Formula  Symmetry  System  Functional  Result  experiment
IrInAs  F-43m  -  PET-MAD-S 1.6 (machine-learned potential)  shear modulus (Hill average) 15.40 GPa; Young's modulus (Hill average) 44.41 GPa; elastic constant C11 155.3 GPa; elastic constant C12 113.7 GPa; elastic constant C44 12.58 GPa; Poisson's ratio (Hill average) 0.442  -
Sn3S2Se  P-3m1  +0.5% [11-20] uniaxial strain  GGA-PBEsol  lattice constant a 4.114 Å; lattice constant c 10.04 Å; density 5.618 g/cm³; mean distance to the nearest neighbour 2.892 Å; shortest distance from S to its first shell of neighbours 2.878 Å; longest distance from S to its first shell of neighbours 2.884 Å  -
Mo3NbC3Si  Immm  -  PET-OMAD-S (machine-learned potential)  lowest optical phonon at the zone centre (negative if imaginary) -146.2 cm⁻¹  -
KCo2In9  P6/mmm  -  LDA  volume 22.2 Å³/atom  volume 23.63 Å³/atom (293 K, diffraction)